{"compound": "lanthanum copper oxysulfide (LaCuOS)", "space_group": "P4/nmm, No. 129", "system": "under uniaxial strain of +3% in the [110] direction", "method": "PET-MAD-S 1.6 (machine-learned potential)", "V/N [Å³ per atom]": 17, "experimental value": "unstrained LaCuOS (P4/nmm): volume = 17.00 Å³/atom (diffraction)"}